First-principles data

compound & space group & experimental value & functional & remark & bulk modulus B [GPa] \\
\hline
trigonal Zr2TaSiC4 & #156 & - & PBEsol & - & 170 \\
tetragonal Hf2Pt12AlGa & #139 & - & SevenNet-l3i5 (machine-learned potential) & - & 214 \\
ZrCuGa & Pnma & - & PBEsol & - & 136 \\
Ca2RhAl & R3m & - & PET-OMAD-S (machine-learned potential) & - & 32 \\
tetragonal MgPd8 & #139 & - & PBEsol & - & 181 \\
tetragonal NbNi2Al3 & #123 & - & PET-OMat-S (machine-learned potential) & - & 155 \\
KInCl3 & R-3 & - & vdW-DF-C09 & - & 20 \\
cubic Ti4CuNi7Al4 & #215 & - & EAM (force field) & - & 103 \\
trigonal Cd5ZnS2Se4 & #157 & - & MACE-MPA-0 (machine-learned potential) & - & 45 \\
Ag2AlGaSSe3 & P1 & - & PET-OMat-S (machine-learned potential) & - & 52 \\
orthorhombic Ta2NiPd3Au2 & #21 & - & EAM (force field) & doubtful: it relaxed to a cell whose proportions differ from the given one's by over 8% & 150 \\
trigonal InAlAsSb & #156 & - & r²SCAN & - & 57 \\
Ag5Zn2Ga4 & C2/m & - & PBEsol & - & 91 \\
monoclinic Sb2STe2 & #10 & - & rev-vdW-DF2 & - & 29 \\
CuZnO2 & P3m1 & - & SevenNet-l3i5 (machine-learned potential) & - & 110 \\
tetragonal CdHgGeSiP4 & #82 & - & r²SCAN & - & 79 \\
orthorhombic TiNi5 & #65 & - & SevenNet-0 (machine-learned potential) & - & 208 \\
ZnSbTe2Cl & C2/m & - & PET-MAD-S 1.6 (machine-learned potential) & - & 24 \\
orthorhombic TaW5Mo6 & #71 & - & EAM (force field) & - & 282 \\
CsRbHg3Sn2S8 & P1 & - & PBEsol & - & 17 \\
orthorhombic molybdenum monoboride & #62 & MoB (I41/amd): bulk modulus 311 GPa (powder, angle-dispersive X-ray diffraction in a diamond anvil cell) & r²SCAN & - & 322 \\
Ba2SrMg3O6 & C2 & - & rigid-ion Morse (force field) & - & 70 \\
monoclinic Ba5As2 & #15 & - & PBEsol & - & 20 \\
cubic PdAgZnIn & #216 & - & PET-OMat-S (machine-learned potential) & - & 98 \\